Calculations on Hf substituting for Ta (site 2 of 2) in TaNbP2 [C2] (1 in 9) with WC yield a calculated gap between filled and empty levels of 0.000 eV.

Calculations on Ca4CuNi [Pmn21] with PET-OMat-S (machine-learned potential) yield a shear modulus (Hill average) of 12.79 GPa, a Young's modulus (Hill average) of 32.81 GPa, a highest zone-centre vibration of the computed cell of 193.6 cm⁻¹, an energy of mixing from Ca2Ni and Ca2Cu in the Pnma structure of -1.304 meV/atom, a Poisson's ratio (Hill average) of 0.283 and a longitudinal speed of sound in a polycrystal of 3.976 km/s.

With mBEEF, we obtain for ordered Na0.5Li0.5TaS2 (11-20) [#164] (film thickness 8.3 Å) an electron affinity of 3.61 eV.

Calculations on TiSnS2Se2 [#12] with v2-sregTM yield a density of states within about 0.4 eV of the Fermi level of 0.281 states/eV per atom.

With HSE06, we obtain for SrCuNiP2 (100) [#119] (film thickness 10.0 Å) (remark: doubtful) a work function of 3.45 eV.

Calculations on tin on the phosphorus site (Sn_P) (site 1 of 3) in SrP2 [#14] (substitution level 1/24) with HSE06 yield a calculated widest gap near the Fermi level of 0.845 eV and a calculated gap between filled and empty levels of 0.000 eV. As measured, undoped SrP2 (P21/c) has a band gap of 1.3 eV (UV-vis spectroscopy).

With EAM (force field), we obtain for Fe4Co3PtNi2 (110) [#99] (film thickness 6.0 Å) a surface energy of 1.91 J/m².

Calculations on La5NS4 (010) [#166] (film thickness 7.9 Å) with HSE06 (remark: doubtful: it includes the strain energy of another functional's geometry) yield a surface energy of 1.01 J/m².